First-principles data

compound & symmetry & system & method & remark & result & expt. \\
\hline
rhombohedral CN2Zn & R-3m, No. 166 & - & PET-OMat-S (machine-learned potential) & - & bulk modulus B_0 100 GPa & - \\
monoclinic AlBa2Zn2 & C2/m, No. 12 & - & HSE06 & - & atomic volume 30.9 Å3/atom & - \\
TaTiSi & I4/mmm & - & mBEEF & - & calculated band gap E_g 0.00 eV & - \\
tetragonal CFe2 & I4/mcm, No. 140 & - & r²SCAN & - & atomic volume 8.9 Å3/atom & - \\
orthorhombic CuSr2 & Pnnm, No. 58 & - & PBEsol & without LO-TO splitting & maximum zone-center phonon frequency (no LO-TO splitting) 139 cm^-1 & - \\
monoclinic ordered Mg0.75Zn0.25O & Pm, No. 6 & - & PBEsol & - & ΔH_f -2.36 eV per atom & - \\
tetragonal Pd3Zn & I4/mmm, No. 139 & - & PBEsol & without LO-TO splitting & maximum zone-center phonon frequency (no LO-TO splitting) 225 cm^-1 & - \\
YCuZnAl2 & I4mm & - & r²SCAN & without LO-TO splitting & maximum zone-center phonon frequency (no LO-TO splitting) 316 cm^-1 & - \\
MoTeS4 & P2/m & - & rVV10 & - & net spin moment 0.08 μ_B/atom & - \\
tetragonal GeO8Ti3 & P-4m2, No. 115 & - & HISS+SOC & - & calculated E_g^dir 4.735 eV & - \\
fergusonite LaNbO4 & C2/c & +1.6% uniaxial strain along [001] & WC & - & atomic volume 13.7 Å3/atom & unstrained LaNbO4 (C2/c): volume 13.85 Å³/atom (diffraction) \\
tetragonal CdNaS4SnTl & I-4, No. 82 & - & SCAN & - & hole effective mass (harmonic mean over directions) 1.969 m_0 & - \\
tetragonal CHf4N2 & I-4m2, No. 119 & - & r²SCAN & - & mass density 13.19 g/cm³; mean nearest-neighbour (NN) spacing 2.239 Å; unit-cell parameter a 4.548 Å; cell length c 9.174 Å; avg. 1NN shell distance (Hf site) 2.270 Å & - \\
HfZr3O2 & C2/m & - & r²SCAN & - & atomic volume 15.7 Å3/atom & - \\
tetragonal C2Ga4SSe & I-4, No. 82 & - & r²SCAN & - & mass density 5.234 g/cm³ & - \\
trigonal In2MgSrZn2 & P-3m1, No. 164 & - & HSE03 & - & density of states N(E) averaged over approximately E_F ± 0.2 eV 0.355 states/eV per atom & - \\
cubic SeZn & Fm-3m, No. 225 & - & PET-OMAD-S (machine-learned potential) & - & ΔH_f -0.42 eV per atom & SeZn (F-43m): formation enthalpy -159.1 kJ/mol, or -0.8245 eV/atom (298 K) \\
tetragonal GePdPt & P4/nmm, No. 129 & same cell size and shape as PdNiGe & r²SCAN & - & density of states N(E) averaged over approximately E_F ± 0.2 eV 0.131 states/eV per atom; direction-averaged Drude plasma frequency 3.696 eV; ab-plane unscreened plasma frequency 3.947 eV; Drude ħω_p (c-axis component) 3.134 eV; direction-averaged resistivity scaling figure of merit (ρ_0λ) 26.50 10⁻¹⁶ Ω m²; ab-plane ρ × λ 21.87 10⁻¹⁶ Ω m² & - \\
monoclinic AgCl2CsILi & P21, No. 4 & - & PBEsol & - & one-third of the trace of the high-frequency dielectric tensor 3.195; orientationally averaged refractive index in the long-wavelength limit 1.787 & - \\
monoclinic Cl2H2O2PbSr & Cm, No. 8 & - & HSE03 & - & calculated band gap E_g 4.43 eV & - \\
tetragonal HgSe4SiTl2 & I-42m, No. 121 & - & HISS+SOC & - & calculated band gap E_g 1.38 eV & - \\
hexagonal Cd2MnO3 & P63mc, No. 186 & - & HISS & not the ground state; doubtful & calculated band gap E_g 0.89 eV & - \\
tetragonal AgCaSi2Zn & I-4m2, No. 119 & (001) biaxial strain, ε = +3% & PBEsol & - & atomic volume 18.7 Å3/atom & - \\
cubic Ni2Si & Fm-3m, No. 225 & - & LAK & - & ΔH_f -0.28 eV per atom & Ni2Si (Pnma): formation enthalpy -33.5 kcal/mol (298 K) \\
orthorhombic HgPd5 & Cmmm, No. 65 & - & PET-OMat-S (machine-learned potential) & - & atomic volume 16.2 Å3/atom & - \\
tetragonal Ta3W & P4/mmm, No. 123 & - & PBEsol & - & c13 186.5 GPa; c33 327.7 GPa; c44 73.12 GPa; Voigt-Reuss-Hill Poisson ratio ν_VRH 0.358; polycrystalline P-wave velocity 4.346 km s⁻¹; polycrystalline transverse sound velocity 2.046 km s⁻¹ & - \\
rhombohedral Bi2O4Pb & R-3m, No. 166 & - & r2SCAN+rVV10 & - & atomic volume 19.3 Å3/atom & - \\
rhombohedral V3WZr2 & R-3m, No. 166 & - & LDA & - & density of states N(E) averaged over approximately E_F ± 0.2 eV 1.500 states/eV per atom & - \\
trigonal Mo6N & P-31m, No. 162 & - & PBEsol & - & c33 447.5 GPa; c44 57.06 GPa; Voigt-Reuss-Hill Poisson ratio ν_VRH 0.384; polycrystalline P-wave velocity 6.136 km s⁻¹; polycrystalline transverse sound velocity 2.664 km s⁻¹; Debye characteristic temperature from elastic data 371.4 K & - \\
KHF2 & R-3m & - & r2SCAN+D3(BJ) & - & atomic volume 16.8 Å3/atom & KHF2 (I4/mcm): volume 13.68 Å³/atom (diffraction) \\
orthorhombic AlMoN2Ti2 & Imm2, No. 44 & 12 GPa & r²SCAN & - & atomic volume 11.3 Å3/atom & - \\
tetragonal Ca2F2Li2SeTe & P4mm, No. 99 & - & HSE06 & - & c13 30.25 GPa; c33 78.28 GPa; c44 25.80 GPa; Voigt-Reuss-Hill Poisson ratio ν_VRH 0.261; polycrystalline P-wave velocity 4.778 km s⁻¹; polycrystalline transverse sound velocity 2.717 km s⁻¹ & - \\